Calculated properties

At the DFT-r2SCAN level, the rhombohedral Sc2Ni3Be (02-21) surface [R-3m, No. 166] (spin-paired calculation) shows an E_surf of 1.98 J m⁻².
According to DD-r2SCANH with spin-orbit coupling, In3AsS6 [P-1] has a DD-r²SCANH Eg(min. direct) − Eg(fundamental) of 0.38 eV.
According to DFT-r2SCAN, Pt2Al3 [P-3m1] has a net magnetization of 0.00 μB/atom.
At the DFT-HSE06 level, X2-Y2SiO5 [C2/c] shows an optical dielectric constant of 3.15, a frequency of the lowest Γ-point optical mode of 71 cm^-1 and a frequency of the highest optical mode at the Γ point (LO–TO splitting included) of 1051 cm^-1. Experimentally, it has an electronic permittivity of 3.11 (least principal value, infrared generalized ellipsometry).